Computed values

| compound | symmetry | system | theory | Curie temperature from linear response [K] | experimental value |
|---|---|---|---|---|---|
| rhombohedral double perovskite CrO6OsSr2 | - | transition: Curie | r²SCAN linear response, Monte Carlo | 565 | Curie temperature 725 K (roughly, by SQUID magnetometry, on a polycrystal) |
| iron nickel arsenide (Fe3Ni4As4) | #121 | transition: Curie | r²SCAN linear response, Monte Carlo | 672 | - |